Simulation summary

Q: What does PBE give for Rh5Gd (P6/mmm)?
A: The V/N is 17.1 Å3/atom.
In experiments on Rh5Gd (P6/mmm), the volume is 16.60 Å³/atom (diffraction).

Q: What does r²SCAN+U+rVV10 give for AlCrF6 (Fm-3m)?
A: The V/N is 12.6 Å3/atom.

Q: What does r²SCAN+rVV10 give for lutetium oxyhydroxide (Pmn2_1)?
A: The V/N is 10.7 Å3/atom.

Task: estimate the r²SCAN+rVV10 result for BiSr2 (I4/mmm).
Answer: V/N 38.7 Å3/atom
As measured, it has a volume of 36.98 Å³/atom (diffraction).

Task: estimate the r²SCAN+rVV10 result for NaKTe (Pnma).
Answer: V/N 33.2 Å3/atom
As measured, NaKTe (Pnma) has a volume of 33.78 Å³/atom (diffraction).

Task: estimate the r²SCAN+rVV10 result for Rb2TcNCl5 (Pnma).
Answer: V/N 25.7 Å3/atom

Task: estimate the PBE result for PdV5 (F-43m).
Answer: V/N 14.1 Å3/atom

Q: What does r2SCAN give for Mn5S6 (C2/m)?
A: The V/N is 18.1 Å3/atom.

Task: estimate the r2SCAN result for CoCrB (Pnma).
Answer: V/N 9.2 Å3/atom

Q: What does r²SCAN+rVV10 give for AgLuTe2 (P3m1)?
A: The V/N is 30.6 Å3/atom.

Task: estimate the r²SCAN+U result for ferroferric oxide (P2/m).
Answer: V/N 10.9 Å3/atom
Experimentally, it has a volume of 10.55 Å³/atom (diffraction).

Task: estimate the PBEsol result for AuMg3 (I4/mmm).
Answer: V/N 18.6 Å3/atom
When AuMg3 (P-3c1) is measured, the volume is 19.96 Å³/atom (diffraction).

Task: estimate the r²SCAN+rVV10 result for AlCoSb2Se6 (Pmn2_1).
Answer: V/N 22.6 Å3/atom

Task: estimate the r2SCAN result for Mo2Nb2O11 (C2/m).
Answer: V/N 14.2 Å3/atom

Q: What does r²SCAN+rVV10 give for AuCsTe (Pmma)?
A: The V/N is 38.9 Å3/atom.
When it is measured, the volume is 39.55 Å³/atom (diffraction).

Task: estimate the r²SCAN+rVV10 result for molybdenum dibromide dioxide (Fmm2).
Answer: V/N 22.4 Å3/atom